{"formula": "Mn3NiLi2O8", "sg": "R-3m", "case": "+1% (0001) biaxial strain", "xc": "GGA-PBE", "remark": "not the ground state", "largest atomic spin magnetic moment [μB]": 2.468, "energy relative to the unstrained structure [meV atom⁻¹]": 1.755, "mean in-plane stress σ∥ (positive = tensile) [GPa]": 2.794, "experiment": "LiNi0.5Mn1.5O4 (P4332): ordered moment 2.8 μB (for Mn, at 5 K, by neutron diffraction, on a powder)"}